Calculated properties

Nb₃TaAs₂P₂ (space group Pmm2) was studied in AM05, where its average volume per atom equals 16 Å^3/atom. Measurements on BiOF (E0_1 type, P4/nmm) find a density of 9.1 g/cm³. BiOF (space group R3̄m) was studied in DFT (r2SCAN), where its density ρ equals 8.740 g/cm³, its mean NN distance equals 2.326 Å, its lattice parameter along the a axis equals 3.985 Å, its c-axis length equals 20.22 Å and its minimum distance from Bi to any other atom equals 2.237 Å. Mo₅ZrN₆ (space group C2/m) was studied in DFT (PBEsol), where its lattice parameter along the a axis equals 14.87 Å, its unit-cell parameter b equals 2.878 Å, its c-axis length equals 5.691 Å, its density ρ equals 8.934 g/cm³, its mean NN distance equals 2.150 Å and its lattice parameter β (conventional cell) equals 90.07 degrees. HgCdSSe (space group R3m) (-1.5% uniaxial strain along [0001]) was studied in DFT (r2SCAN), where its lowest q = 0 optical phonon frequency ν_opt (minus sign if imaginary) equals 24.24 cm-1. GeVCSn (space group R3m) (at 2 GPa) was studied in rev-vdW-DF2, where its lattice parameter along the a axis equals 3.110 Å, its c-axis length equals 24.88 Å, its density ρ equals 6.078 g/cm³, its mean NN distance equals 2.176 Å, its shortest bond length from Sn to its first coordination sphere equals 2.344 Å and its longest center-to-vertex distance in the Sn coordination polyhedron equals 2.344 Å. Y₂PCl₃ (space group P4/mmm) (-3% biaxial strain in the (100) plane) was studied in PET-MAD-S 1.6 (machine-learned potential), where its energy relative to the unstrained structure equals 27.96 meV per atom and its average in-plane stress (tensile positive) equals -5.938 GPa. Within DFT (PBEsol), Al₂Ru (space group Fddd) (-2% uniaxial strain along [100]) is found to have an energy relative to the unstrained structure of 5.817 meV per atom and a longitudinal stress in uniaxial tension (+) or compression (−) of -6.637 GPa. Within GLLB-SC, ordered Zr₀.₂₅Ti₀.₇₅O₂ (space group P4̄m2) (-2.4% biaxial strain in the (110) plane) (remark: doubtful) is found to have a direction-averaged hole mass mh (harmonic mean) of 2.502 m₀. NiCoFe₂ (space group Pmma) (+3% biaxial strain in the (010) plane) was studied in DFT (PBEsol), where its density ρ equals 8.736 g/cm³, its mean NN distance equals 2.451 Å, its shortest bond length from Fe to its first coordination sphere equals 2.450 Å and its relative change in the (010) interplanar spacing equals -4.284 %. A sheet of TiSnSe4 (-0.75% biaxial strain in its plane) was studied in DFT (PBEsol), where its mean NN distance equals 2.576 Å, its out-of-plane distance between the outermost atoms equals 3.169 Å, its shortest bond length from Se to its first coordination sphere equals 2.553 Å and its longest center-to-vertex distance in the Se coordination polyhedron equals 2.726 Å. When CdCl2 (R-3m) is measured, the band gap is 6.4 eV (single crystal, near-normal-incidence reflectance). CdCl₂ (space group R3̄m) was studied in GW (G0W0@PBEsol), where its calculated band gap equals 5.3 eV. Within DFT (PBE), NiCrP₈ (space group P3̄1c) is found to have a magnetic moment of 0.0 Bohr magnetons per atom. Within PET-OMAD-S (machine-learned potential), Cs₂Te₃ (space group Cmc2₁) is found to have an average volume per atom of 42 Å^3/atom. Within HSE06@PBE, SnZrCs₄I₁₂ (space group R3̄m) is found to have a calculated band gap of 1.4 eV. Within RPBE, NiFeO₂ (space group C2/m) (+1% uniaxial strain along [010]) (remark: doubtful: the average over energy may be far from the value at the Fermi level itself, and can even change the other way) is found to have an electronic density of states near the Fermi level (within about 0.4 eV) of 0.770 states/eV per atom. In experiments on TaKO3 (Pm-3m), the electronic permittivity is 4.592 and the refractive index is 2.216 (single crystal). Within DFT (PBE), TaKO₃ (space group Cmcm) is found to have a lowest q = 0 optical phonon frequency ν_opt (minus sign if imaginary) of -71.27 cm-1, an average electronic part of the relative permittivity of 2.728 and a static refractive index n(0) averaged over directions of 1.652.